Calculated properties

When Pb<sub>3</sub>BPO<sub>3</sub> (P6<sub>3</sub>/mmc) is calculated with PBEsol, the theoretical density is 8.297 g/cm^3, the avg. NN distance r<sub>NN</sub> is 2.033 Å, the lattice constant a is 5.254 Å, the unit-cell edge length c is 11.91 Å and the average first-shell bond length around the Pb site is 2.594 Å.
We ran MACE-MPA-0 (machine-learned potential) on CaLa<sub>2</sub>ZrO<sub>6</sub> (P2<sub>1</sub>/c) and found that its bulk modulus K is 127 GPa.
When ordered InSb<sub>0.75</sub>P<sub>0.25</sub> (P-43m) is calculated with PBE (remark: doubtful), the H<sub>V</sub> (empirical estimate) is 2.291 GPa, the aggregate compressional wave velocity V<sub>P</sub> is 3.409 km/s, the polycrystalline shear wave velocity is 1.699 km/s and the θ<sub>D</sub> from the mean sound velocity is 175.6 K.
We ran r2SCAN on Ge<sub>5</sub>Si (Imm2) (-0.75% (001) biaxial strain) and found that its directionally averaged hole effective mass (harmonic mean) is 0.101 m_e, its elastic strain energy is 1.176 meV per atom and its mean in-plane normal stress in the tension-positive convention is -1.141 GPa.
We ran HSE06 on MoBr6 (Im-3m) and found that its theoretical VBM–CBM gap is 1.44 eV.
We ran MACE-MPA-0 (machine-learned potential) on Ge<sub>3</sub>SO<sub>6</sub> (P2<sub>1</sub>/m) (remark: doubtful: it includes the strain energy of another functional's geometry) and found that its formation energy per atom is -1.31 eV/atom.
We ran PBE on a sheet of Sn3GeS8 (+2% uniaxial strain along a shortest lattice vector) (remark: doubtful) and found that its directionally averaged hole effective mass (harmonic mean) is 0.728 m_e.
We ran PBE on B2 ZrRu (Pm-3m) and found that its volume is 17.4 Å³/atom. In experiments on it, the volume is 17.16 Å³/atom (diffraction).
We ran PBE+D3(BJ) on Sn3S4Se2 (Cm) and found that its theoretical density is 5.049 g/cm^3, its avg. NN distance r<sub>NN</sub> is 2.610 Å, its lattice constant a is 13.40 Å, its cell parameter along the b axis is 3.722 Å, its unit-cell edge length c is 8.714 Å and its interaxial angle β in the conventional cell is 103.7 deg.
When W<sub>2</sub>Ta (Fmmm) (using the W<sub>2</sub>Mo cell parameters) is calculated with PBE, the N(E) within ~0.2 eV of E<sub>F</sub> is 0.434 states/eV per atom and the average band velocity magnitude at E<sub>F</sub> is 7.982 10⁵ m/s.
We ran LDA on Y<sub>6</sub>AlC<sub>2</sub>Pb (P4/mmm) (-3% (001) biaxial strain) and found that its volume is 21.1 Å³/atom.
When ScGaAlN<sub>3</sub> (I4mm) is calculated with MACE-MPA-0 (machine-learned potential), the volume is 10.1 Å³/atom.